Simulation summary

Task: estimate the rVV10 result for SiGeTe2I2 [P-1] (remark: doubtful: it relaxed to a cell whose proportions differ from the given one's by over 8%).
Answer: bulk modulus K 20 GPa

Task: estimate the hybrid DFT (HSE06) result for Cu2HgSnSe3Te [Cm] (-0.5% biaxial strain in the (010) plane).
Answer: V/N 26.1 Å³ per atom

Task: estimate the hybrid DFT (HSE06) result for VNbSe5 [C2].
Answer: V/N 23.7 Å³ per atom

Task: estimate the hybrid DFT (HSE06) result for Al3NiNb2 [R-3m].
Answer: bulk modulus K 171 GPa

Task: estimate the DFT (r2SCAN) result for SnCdCuAgS4 [I-4].
Answer: ΔH_f -0.51 eV/atom

Task: estimate the optB88-vdW result for SnZnCuLiS2Se2 [P1].
Answer: CBM effective mass 0.11 m_0

Q: What does DFT (r2SCAN) give for AgAlTe2 [Pmn21] (-1.6% biaxial strain in the (100) plane) (remark: without LO-TO splitting)?
A: The highest-frequency Γ mode without LO–TO splitting is 364 cm^-1.

Q: What does hybrid DFT (HSE06) give for Al4InAs2Sb3 [Cm] (under uniaxial strain of +1% in the [010] direction)?
A: The calculated E_g^dir is 1.589 eV, the strain energy E_s is 0.755 meV/atom and the uniaxial stress (tension positive) is 0.874 GPa.

Q: What does DFT (r2SCAN) give for VNbB8 [C2/m] (at 3 GPa)?
A: The DOS within ~0.2 eV of E_F is 0.310 states/eV per atom.

Task: estimate the DFT-PBEsol result for LiTiRuBi [F-43m] (remark: doubtful).
Answer: average ε_∞ 23.27 and long-wavelength index of refraction (isotropic average) 4.824

Q: What does DFT-PBEsol give for Lu2SbTe [R3m]?
A: The DOS within ~0.2 eV of E_F is 0.562 states/eV per atom, the mean magnitude of the group velocity on the Fermi surface is 3.799 10⁵ m/s, the polycrystalline shear modulus in the Voigt-Reuss-Hill approximation is 36.81 GPa, the Young's modulus E in the Hill approximation is 93.44 GPa, the elastic stiffness coefficient c11 is 102.9 GPa and the elastic stiffness coefficient c12 is 40.89 GPa.

Task: estimate the DFT (LDA) result for Si7C [Amm2].
Answer: DOS within ~0.2 eV of E_F 0.110 states/eV per atom

When Au (Fm-3m) is measured, the volume is 16.96 Å³/atom (diffraction).
Q: What does PET-OMAD-S (machine-learned potential) give for Au [Fm-3m]?
A: The V/N is 16.9 Å³ per atom.

Q: What does DFT-PBEsol give for Ru2YSb2 [I4/mmm] (remark: without LO-TO splitting)?
A: The highest-frequency Γ mode without LO–TO splitting is 265 cm^-1.

Task: estimate the DFT-PBEsol result for InSc2YN4 [Cmmm] (biaxial ε_∥ = +1%, (001) plane).
Answer: calculated band gap 0.69 eV

In the lab, BaZr0.5Sn0.5O3 (alloy, Pm-3m) shows a band gap of 4.2 eV (UV-vis diffuse reflectance at room temperature).
Task: estimate the TASK result for SnZrBa2O6 [Fm-3m].
Answer: calculated band gap 5.40 eV

Task: estimate the DFT (r2SCAN) result for AlInAu2S2Se2 [P1].
Answer: ΔH_f -0.56 eV/atom

Q: What does DFT-PBEsol give for GaAuZr [C2/m]?
A: The V/N is 17.9 Å³ per atom.

Task: estimate the r2SCAN+D4 result for AuAgSr2O4 [C2/m].
Answer: ΔH_f -1.67 eV/atom

Task: estimate the DFT (r2SCAN) result for Be4Zn2S3Se3 [P3m1] (remark: without LO-TO splitting).
Answer: highest-frequency Γ mode without LO–TO splitting 612 cm^-1

Task: estimate the DFT-PBEsol result for Sc2Zr2BiSb [I4mm] (remark: without LO-TO splitting).
Answer: highest-frequency Γ mode without LO–TO splitting 225 cm^-1

Q: What does hybrid DFT (HSE06) give for ScPO4 [Cmmm]?
A: The calculated E_g^dir is 3.040 eV.

Q: What does hybrid DFT (HSE06) give for Ag2CdGeSe4 [I-4]?
A: The calculated band gap is 1.14 eV.

Task: estimate the hybrid DFT (HSE06) result for B2Si3GeP2 [C2].
Answer: theoretical density 3.217 g/cm³, mean nearest-neighbour distance 2.088 Å, unit cell dimension a 11.11 Å, length of lattice vector b 4.999 Å, cell length c 5.002 Å and lattice parameter β (conventional cell) 116.7 degrees